Nb2Se (C2/m) by DFT-r2SCAN → shear modulus 59 GPa, Young's modulus 154 GPa
Nb3Mn2FeSi3 (Amm2) by r2SCAN+rVV10 → shear modulus 112 GPa, Young's modulus 275 GPa
Ca3Co3Fe2O12 (Ia-3d) by r2SCAN+U → shear modulus 66 GPa, Young's modulus 170 GPa
Fe2O3 (P1) by r2SCAN+U → shear modulus 84 GPa, Young's modulus 218 GPa [lab value: Fe2O3 (R-3c): shear modulus = 91 GPa, Young's modulus = 228 GPa (298 K)]
Li2InAlTe4 (I-4) by r2SCAN+rVV10 → shear modulus 13 GPa, Young's modulus 34 GPa
Mo6Co5Si7 (Ama2) by DFT-r2SCAN → shear modulus 154.3 GPa, Young's modulus 389 GPa
Sc2HPO (P3m1) by r2SCAN+D4 → shear modulus 80 GPa, Young's modulus 198 GPa
NiFeInO4 (Pc) by r2SCAN+U → shear modulus 56 GPa, Young's modulus 151 GPa
TlBiO4 (Pmc2_1) by DFT-r2SCAN → shear modulus 27 GPa, Young's modulus 66 GPa
PtIn2 (Fm-3m) by DFT-r2SCAN → shear modulus 31 GPa, Young's modulus 86 GPa
VFe (I4/mcm) by DFT-PBEsol → shear modulus 52 GPa, Young's modulus 145 GPa [lab value: VFe (Pm-3m): shear modulus = 65.6 GPa (ultrasonic pulse-echo)]
PbCuO2 (Imma) by r2SCAN+U → shear modulus 31 GPa, Young's modulus 85 GPa
MgMn2AlGe2 (P4/nmm) by DFT-r2SCAN → shear modulus 52 GPa, Young's modulus 125 GPa
Mn2Fe3Ga (P-3m1) by DFT-r2SCAN → shear modulus 63 GPa, Young's modulus 161 GPa
MnFe6In4AlO18 (Pnnm) by r2SCAN+U+rVV10 → shear modulus 74 GPa, Young's modulus 197 GPa
Na2MgAs2 (P4/mbm) by r2SCAN+rVV10 → shear modulus 26 GPa, Young's modulus 64 GPa